Calculated properties

Mo2 S1 Se2 Te1 [P2₁/m] (-1.2% biaxial strain in the (001) plane) was studied in PBE+D3(BJ), where its volume equals 20.4 Å³ per atom.
Within GW (G0W0@PBEsol), BaZnNF [P4/nmm] is found to have a calculated smallest direct gap of 2.398 eV.
Ti3Si3N8 [R3] was studied in PET-OMat-S (machine-learned potential), where its volume equals 11.3 Å³ per atom.
An isolated sheet of Bi2 Br2 Hf1 Zr1 was studied in DFT-PBE, where its lattice constant a equals 3.389 Å, its lattice constant b equals 6.960 Å, its mean distance to the nearest neighbour equals 2.847 Å, its height between the outermost atoms equals 4.292 Å, its shortest distance from Br to its first shell of neighbours equals 2.756 Å and its longest distance from Br to its first shell of neighbours equals 2.756 Å.
Within DFT-PBE, SnGeSe2 [P4/mmm] is found to have an energy of formation of -0.30 eV per atom.
Within DFT-r2SCAN, Rh1 Ta2 [I4/mcm] is found to have a volume of 17.0 Å³ per atom.
Within PBE+D3(BJ), WMo2ReS8 [P-6m2] (+2.4% biaxial strain in the (0001) plane, other dimensions held) is found to have a mean distance to the nearest neighbour of 2.411 Å, a shortest distance from Mo to its first shell of neighbours of 2.417 Å and a longest distance from Mo to its first shell of neighbours of 2.417 Å.
Within MACE-MPA-0+D3(BJ) (machine-learned potential), La3ReO8 [Cmcm] (+0.5% uniaxial strain along [100]) is found to have a volume of 14.1 Å³ per atom. Experiment gives unstrained La3ReO8 (P21/m) a volume of 13.90 Å³/atom (diffraction).
Within SevenNet-0 (machine-learned potential), Li3Cu [Pm-3m] is found to have an energy of formation of 0.02 eV per atom.
Within DFT-PBE, V2RuCoSi2 [Pmn21] (+1.2% shear strain between [010] and [001]) is found to have a density of states within about 0.4 eV of the Fermi level of 0.921 states/eV per atom, an energy relative to the unstrained cell of 0.582 meV/atom and a shear stress of 1.212 GPa.
Within DFT-PBE, Bi3 In4 Sb1 [P4mm] is found to have an energy relative to the Pmma order with 25% unlike pairs of 0.013 meV/atom.
Within DFT-PBE, Ba3 O5 Ti1 [I4/mcm] (-1% biaxial strain in the (110) plane) is found to have an energy relative to the unstrained cell of 1.570 meV/atom and a mean in-plane stress, positive in tension of -1.266 GPa.
S1 Se2 Te1 Zn4 [P3m1] was studied in PET-MAD-S 1.6 (machine-learned potential) (remark: without LO-TO splitting), where its top optical phonon equals 304 cm⁻¹.
Within DFT-PBEsol, N3 Nb1 Ta2 [P6̄2m] (at 4 GPa) is found to have a density of states at the Fermi level of 0.123 states/eV per atom.
SrLaCoO4 [Cmcm] was studied in DFT-PBE, where its density equals 6.335 g/cm³, its mean distance to the nearest neighbour equals 2.101 Å, its lattice constant a equals 5.427 Å, its lattice constant b equals 12.41 Å, its lattice constant c equals 5.440 Å and its mean distance from the Co site to its 6 nearest neighbours equals 1.959 Å.
SnSi3C2Ge2 [Pm] (at 5 GPa) was studied in PET-OMAD-S (machine-learned potential), where its volume equals 14.9 Å³ per atom.